{"formula": "ferruccite (NaBF4)", "sg": "Cmcm", "xc": "HSE06", "volume per atom [A^3/atom]": 12.3, "expt.": "volume = 12.11 Å³/atom (diffraction)"}
{"formula": "marcasite-type OsAs2", "xc": "BEEF-vdW", "calculated electronic band gap [eV]": 0.59, "expt.": "optical gap = 0.9 eV (298 K, approximate, diffuse reflectance)"}
{"formula": "KSi2P3", "sg": "C2/c", "xc": "AM05", "volume per atom [A^3/atom]": 22.5, "expt.": "volume = 22.44 Å³/atom (296 K, diffraction)"}
{"formula": "Ba3Gd2P4S16", "sg": "Pbcn", "xc": "vdW-DF3-opt2", "calculated Eg^dir [eV]": 1.43}
{"formula": "half-Heusler MnPtSn", "sg": "F-43m", "xc": "r²SCAN", "Mn spin moment [μ_B]": 4.10, "expt.": "ordered moment = 3.52 μB (cubic half-Heusler, for Mn, 2 K, powder neutron diffraction)"}
{"formula": "thorium oxysulfide (ThOS)", "sg": "P4/nmm", "xc": "r2SCAN0", "cell length a [Å]": 3.963, "c-axis lattice parameter [Å]": 6.753, "expt.": "a = 3.96, c = 6.73 Å (PbFCl type)"}
{"formula": "aluminum nitride (AlN)", "xc": "r2SCAN0", "remark": "the highest polar mode's", "zone-center transverse-optic mode frequency ωTO [cm⁻¹]": 694, "expt.": "zone-centre TO phonon = 671.6 cm⁻¹ (wurtzite, E1, zero-pressure intercept of linear pressure fit, Raman scattering)"}
{"formula": "MgZn2-type GdRu2", "xc": "RPBE", "net magnetic moment μ [μB/atom]": 2.25, "expt.": "saturation moment per atom = 2.12 μB (C14)"}
{"formula": "stannite copper cobalt tin sulfide", "xc": "r²SCAN", "ΔHf [eV per atom]": -0.47}
{"formula": "manganese metasilicate (MnSiO3)", "sg": "P21/c", "xc": "B3LYP", "remark": "in its own antiferromagnetic order", "net magnetic moment μ [μB/atom]": 0.00}
{"formula": "Nb4AlC3", "sg": "P63/mmc", "xc": "vdW-DF-cx", "cell length a [Å]": 3.128, "c-axis lattice parameter [Å]": 24.194, "expt.": "a = 3.12, c = 24.12 Å (MAX phase)"}
{"formula": "Cs2CuNbSe4", "sg": "Fddd", "xc": "r²SCAN", "calculated Eg^dir [eV]": 2.24}
{"formula": "LuRh2 Laves phase", "xc": "r2SCAN+D3", "volume per atom [A^3/atom]": 16.8, "expt.": "volume = 17.04 Å³/atom (diffraction)"}
{"formula": "pentaniobium trisilicide (Nb5Si3)", "sg": "I4/mcm", "xc": "r²SCAN", "cohesive energy (Ec) [eV per atom]": 6.51}
{"formula": "PtS", "sg": "P42/mmc", "xc": "optB86b-vdW", "calculated Eg^dir [eV]": 0.42, "expt.": "band gap = 0.64 eV (tetragonal, B17, polycrystal, thermal gap, p-type)"}
{"formula": "frohbergite (iron ditelluride)", "xc": "BEEF-vdW", "Fe spin moment [μ_B]": 0.00}
{"formula": "γ-nickel orthosilicate", "xc": "HSE06+D3", "remark": "D3 may have made this false", "calculated electronic band gap [eV]": 4.96}
{"formula": "zinc phosphorus trisulfide (Zn2P2S6)", "sg": "C2/m", "xc": "r²SCAN", "ΔHf [eV per atom]": -0.52}
{"formula": "wurtzite beryllium oxide", "xc": "HSE06+D3", "Debye temperature [K]": 1295, "expt.": "Debye temperature = 1173 K"}
{"formula": "Ru2VSi", "sg": "Fm-3m", "xc": "vdW-DF2", "volume per atom [A^3/atom]": 13.9}
{"formula": "ferroelectric LiNbO3", "sg": "R3c", "xc": "MS2", "volume per atom [A^3/atom]": 10.5, "expt.": "volume = 10.55 Å³/atom (diffraction)"}
{"formula": "BaV2O5(SeO3)", "sg": "Pnma", "xc": "B3LYP", "ΔHf [eV per atom]": -2.33}
{"formula": "bismuthinite (Bi2S3)", "sg": "Pnma", "case": "on the r2SCAN+rVV10 structure", "xc": "r2SCAN+rVV10 with independent particles and r2SCAN+rVV10's gap", "optical permittivity ε_opt": 12.8, "expt.": "electronic permittivity = 10.9 (orthorhombic)"}
{"formula": "L12 ScPt3", "sg": "Pm-3m", "xc": "r2SCANh", "net magnetic moment μ [μB/atom]": 0.07}
{"formula": "hafnium tin carbide MAX phase", "sg": "P63/mmc", "xc": "RPBE", "rigidity modulus μ of the isotropic aggregate [GPa]": 81.4, "orientation-averaged Young's modulus [GPa]": 202, "isotropic transverse contraction ratio": 0.240, "second-order elastic constant C11 [GPa]": 230, "second-order elastic constant C12 [GPa]": 56.3, "second-order elastic constant C13 [GPa]": 93.1, "expt.": "Young's modulus = 237 GPa (211 MAX phase)"}
{"formula": "Ni3S2", "sg": "R32", "xc": "PBE+U", "volume per atom [A^3/atom]": 16.1, "expt.": "volume = 13.50 Å³/atom (diffraction)"}
{"formula": "CaV2O6", "sg": "C2/m", "xc": "revPBE+D3", "remark": "it relaxed far from the starting structure", "volume per atom [A^3/atom]": 12.4}
{"formula": "cubic nickel disulfide", "xc": "r2SCAN+rVV10", "cohesive energy (Ec) [eV per atom]": 4.15}
{"formula": "pyrite-type manganese ditelluride", "xc": "r2SCAN, corrected for spin-orbit coupling", "ΔHf [eV per atom]": -0.40, "expt.": "formation enthalpy = -30 kcal/mol (298 K)"}
{"formula": "Rh2O3", "sg": "R-3c", "xc": "PBEsol", "ΔHf [eV per atom]": -0.75, "expt.": "Rh2O3 (phase not stated): formation enthalpy = -383 kJ/mol (298 K)"}
{"formula": "Ba3ThSe7", "sg": "Imm2", "xc": "rev-vdW-DF2", "cell length a [Å]": 5.816, "b [Å]": 12.464, "c-axis lattice parameter [Å]": 9.515}
{"formula": "Bi2I4O13", "sg": "P212121", "xc": "PBE0", "calculated electronic band gap [eV]": 5.37}